Computed values

- orthorhombic Ca3SiO in Imma: GW (G₀W₀@r2SCAN) theoretical smallest direct gap 0.83 eV, Z_VBM 0.70, quasiparticle residue at the bottom of the conduction band 0.71 [measured: band gap 0.87 eV (powder, diffuse reflectance)]
- RhPt6Cu in C2/m: r2SCAN μ0M 0.22 T, spin polarisation at the Fermi level -7 %